{"compound": "Sr₄V₂O₄(Se₂O₅)(SeO₃)₄", "space_group": "Fdd2, #43", "system": "structure from r2SCAN relaxation", "measured": "band gap 2.66 eV (powder, UV-vis diffuse reflectance)", "method": "PBEsol-1/2", "calculated minimum direct band gap [eV]": 3.00}
{"compound": "Na₃Sn₂ClF₆", "space_group": "R-3c, #167", "method": "DFT (LDA)", "formation energy [eV/atom]": -2.53}
{"compound": "MgGa₂S₄", "space_group": "C2/c, #15", "system": "structure from r2SCAN relaxation", "method": "r²SCAN with independent particles and r²SCAN's gap", "high-frequency dielectric constant": 5.57}
{"compound": "Tl₃AsS₄ fangite", "method": "vdW-DF2", "formation energy [eV/atom]": -0.39}